Calculated properties

With DFT-LDA, we obtain for CrMnSi2 (#31) (constrained to the TiMnSi2 lattice) (remark: doubtful) a near-Fermi-level density of states (DOS, window half-width ≈ 0.2 eV) of 0.823 states/eV per atom and a spin polarization P close to the Fermi level of -1.03 %.
Calculations on gamma′-Fe3NNi with RPBE yield an enthalpy of formation of 0.0 eV/atom.
With HSE06@PBE, we obtain for LiOSSb (#160) a computed band-gap energy of 2.2 eV.
Calculations on CdMnTe2 (P3m1) with SevenNet-0 (machine-learned potential) (remark: not the ground state) yield an enthalpy of formation of -0.3 eV/atom.
Calculations on PbZrO3 (lead zirconate) (#99) (+1% equibiaxial strain in (001)) with r2SCAN+rVV10 yield a computed min. direct gap of 2.912 eV.
With GGA-PBEsol, we obtain for ordered Sb2SeS0.5Te1.5 (#8) (+4.5% equibiaxial strain in (010)) an atomic volume of 30 Å^3/atom.
With GGA-PBEsol, we obtain for O7ScSi2Y (#5) (+1.2% equibiaxial strain in (001)) an electron band mass of 1.86 m_e.
Calculations on Cd2ISb (#123) with PET-MAD-S 1.6 (machine-learned potential) (remark: without LO-TO splitting) yield a highest phonon wavenumber at q = 0 (without LO–TO splitting) of 133 cm⁻¹.
Calculations on a nanosheet of CuBr (copper(I) bromide) with DFT-LDA yield an electron band mass of 0.38 m_e.
With rev-vdW-DF2, we obtain for Sn3PtSe8 (C2/m) (+1% biaxial strain in the (001) plane) a cell length a of 11.89 Å, a cell parameter along the b axis of 7.746 Å, a c of 6.618 Å, a density ρ of 6.447 g/cm³, a mean nearest-neighbour distance of 2.622 Å and a minimum distance from Pt to its nearest neighbors of 2.538 Å.
With GGA-PBEsol, we obtain for L12 MnZn3 (Pm-3m) (remark: not the ground state) a computed band-gap energy of 0.0 eV.
Calculations on O6PbRe2 (#166) (-1.2% [0001] uniaxial strain) with PET-MAD-S 1.6 (machine-learned potential) yield an atomic volume of 13 Å^3/atom.
With GGA-PBE, we obtain for a nanosheet of Bi2GeS2Te2 (uniaxially strained in-plane by +0.8%, normal to a shortest lattice vector) (remark: doubtful) a valence band maximum below the vacuum level of 5.6 eV.
Calculations on GeN2OSi (#9) (-1.5% equibiaxial strain in (010)) with PET-OMAD-S (machine-learned potential) yield an energy relative to the unstrained structure of 4.562 meV atom⁻¹ and a half-trace of the in-plane stress tensor (compression negative) of -3.797 GPa.
With GGA-PBEsol, we obtain for Al2Ga (#164) a cell length a of 2.870 Å, a c of 14.09 Å, a density ρ of 4.089 g/cm³, a mean nearest-neighbour distance of 2.853 Å, a minimum distance from Ga to its nearest neighbors of 2.870 Å and a first-shell Ga bond distance (max.) of 2.932 Å.
With SevenNet-l3i5 (machine-learned potential), we obtain for Ba4NbS8Sb (#12) (+2.4% [010] uniaxial strain) an atomic volume of 29 Å^3/atom.
Calculations on C3Hf4N3Ti2 (#6) with GGA-PBE yield a cell length a of 5.525 Å, a cell parameter along the b axis of 3.198 Å, a c of 7.802 Å, a density ρ of 10.70 g/cm³, a mean nearest-neighbour distance of 2.213 Å and an angle between the a and c axes of the conventional cell of 90.01 °.
Calculations on InAl3N4 (P3m1) (on the lattice of GaAl3N4) with HSE yield a computed band-gap energy of 2.8 eV.
Calculations on hcp copper (#194) (-1% equibiaxial strain in (0001)) with GGA-PBEsol yield an atomic volume of 11 Å^3/atom. In the lab, unstrained Cu (Fm-3m) shows a volume of 11.81 Å³/atom (diffraction).
Calculations on N3Sc2Y (#164) with HSE (remark: doubtful: the step to a band edge, which was taken from another method's bands, may not hold here) yield a computed min. direct gap of 1.788 eV.
With TPSS, we obtain for LiMg2Pt (#225) (+1% equibiaxial strain in (111)) a near-Fermi-level density of states (DOS, window half-width ≈ 0.2 eV) of 0.368 states/eV per atom and an average electron speed at the Fermi level of 8.205 10⁵ m/s.
With GGA-PBE, we obtain for HfTaN2 (Pmmn) an enthalpy of formation of -1.4 eV/atom.
Calculations on Hf2PbS6W2 (#123) with GGA-PBEsol yield a near-Fermi-level density of states (DOS, window half-width ≈ 0.4 eV) of 0.341 states/eV per atom.
With Stillinger-Weber (force field), we obtain for Cd5Se4Te (I-4m2) an atomic volume of 29 Å^3/atom.
With GGA-PBEsol, we obtain for GeIn2Na2S6 (#9) (-0.8% [001] uniaxial strain) an atomic volume of 25 Å^3/atom. Experimentally, unstrained GeIn2Na2S6 (Cc) has a volume of 25.07 Å³/atom (293 K, diffraction).
With SCAN, we obtain for Cr3Si (Pm-3n) an atomic volume of 11 Å^3/atom. In experiments on it, the volume is 11.81 Å³/atom (diffraction).
With GGA-PBEsol, we obtain for Nb2O2F3 (C2/c) (+2% biaxial strain in the (001) plane) an energy relative to the unstrained structure of 5.485 meV atom⁻¹ and a half-trace of the in-plane stress tensor (compression negative) of 3.584 GPa.
With GGA-PBEsol, we obtain for spinel cadmium chromium selenide a largest atomic spin magnetic moment of 2.949 μ_B.
Calculations on C3Ta2V (#71) with PET-OMAD-S (machine-learned potential) yield an enthalpy of formation of -0.6 eV/atom.
With revTPSS, we obtain for Al2Ta (#225) an atomic volume of 20 Å^3/atom.
Calculations on Sc3AlO6 (R32) with GGA-PBEsol yield a density ρ of 3.968 g/cm³, a mean nearest-neighbour distance of 1.979 Å, a cell length a of 5.190 Å, a c of 27.75 Å and a Sc-site bond length averaged over the 6 nearest neighbours of 2.118 Å.
With GGA-PBEsol, we obtain for YAlO3 (yttrium orthoaluminate) (#155) a cell length a of 5.332 Å, a c of 13.80 Å, a density ρ of 4.806 g/cm³ and a mean nearest-neighbour distance of 2.010 Å. Experiment gives YAlO3 (perovskite, Pnma) a density of 5.37 g/cm³ (single crystal).